Computed values

According to GW (G0W0@r2SCAN), a neutral missing oxygen atom (site 9 of 10) in In2SiO5 in P-1 (32-atom supercell) has a calculated widest gap near the Fermi level of 3.909 eV and a calculated gap between filled and empty levels of 3.909 eV.

As measured, SrZnO2 (Pnma) has a band gap of 3.95 eV (nanostructure, optical absorption edge). According to BEEF-vdW, a SrZnO2(100) slab in Pnma (film 11.6 angstroms in thickness) (remark: doubtful: the cells may differ in a second way, such as a distortion that only some of them made, so their differences needn't come from the stated change) has a calculated band gap of 1.08 eV.

At the SevenNet-0 (machine-learned potential) level, a neutral Ta-on-V antisite in TaNb2VN4 in P-6m2 (32-atom cell, from the pure elements) shows a formation energy of -0.87 eV.

According to PET-OMat-S (machine-learned potential), Sr substituting for Ca in CaRu2P2 in I4/mmm (1 in 5) has a substitution energy of 0.23 eV.

At the PET-OMat-S (machine-learned potential) level, a neutral missing palladium atom (next to 8 Pd and 4 Sb) in VPd6Sb in P4/mmm (pure-element reservoirs, 32-atom supercell) shows a formation energy of 0.73 eV.

At the DFT (LDA) level, a SrBiO2Cl(010) slab in P21/m (film 8.4 angstroms in thickness) shows an ionization energy of 5.87 eV.

According to DFT-HSE06, a SrIr2In2(100) slab in I4/mmm (film 6.7 angstroms in thickness) has a density of states within about 0.2 eV of the Fermi level of 0.322 states/eV per atom.

At the DFT (LDA) level, an AuCu2In4(100) slab in C2/m (film 3.6 angstroms in thickness) shows a density of states within about 0.2 eV of the Fermi level of 0.545 states/eV per atom.

According to DFT-PBEsol, MgCdHg2Se4 in P-1 has a mean electron effective mass of 0.38 m_e.

At the DFT-r2SCAN level, La2Pd4As3P in P-4m2 shows a density of states within about 0.4 eV of the Fermi level of 0.356 states/eV per atom.

At the vdW-DF2 level, a (10-10)-oriented film of LaNi2Ga (film thickness ~11 Å, plane indexed on the ordered lattice) shows a work function of 3.08 eV.

At the r2SCAN+D3(BJ) level, arsenic on the tellurium site in HfTaSe3Te in P3m1 (1-in-4 replacement) shows a density of states within about 0.4 eV of the Fermi level of 0.334 states/eV per atom.

At the HISS level, MgAg2GeSe4 in I-4 shows a calculated band gap of 1.88 eV.

At the DFT-HSE06 level, nitrogen on the arsenic site (site 3 of 6) in GaBAs2 in P3m1 (1-in-24 replacement) (remark: doubtful) shows a calculated widest gap near the Fermi level of 0.555 eV.

According to DFT-r2SCAN, silicon on the aluminum site (next to 6 Al, 4 Co and 4 Ni) in RuCoNiAl3 in P4mm (1-in-12 replacement) has a density of states within about 0.4 eV of the Fermi level of 0.366 states/eV per atom, a spin polarisation near the Fermi level of 8.87 %, a net spin moment of the cell of 1.808 μB and a largest spin moment on one atom of 0.647 μB.

At the MS1 level, the (010) surface of AgBi2Se3Cl in P21/m (6.1 Å film) (remark: doubtful: it includes the strain energy of another functional's geometry) shows a surface energy of 0.35 J/m2.